## triclinic PrB2O4Cl in #2
HSE results
volume: 13.3 Å³/atom
expt.: volume = 13.12 Å³/atom (diffraction)

## Ti3RuO8 in Immm, (001) surface
r²SCAN results
surface energy: 0.72 J/m2

## triclinic Sb(N3)3 in #2
DD-r²SCANH with spin-orbit coupling results
excess of the least direct gap over the band gap by DD-r2SCANH: 0.06 eV

## tetragonal In4BiTe2 in #141
r²SCAN+rVV10 results
elongation of the equilibrium shape: 1
flatness of the equilibrium shape: 1.05
mean surface energy of the equilibrium shape: 0.358 J/m²
formation energy of a 5 nm particle: -0.050 eV per atom
sphericity of the equilibrium shape: 0.98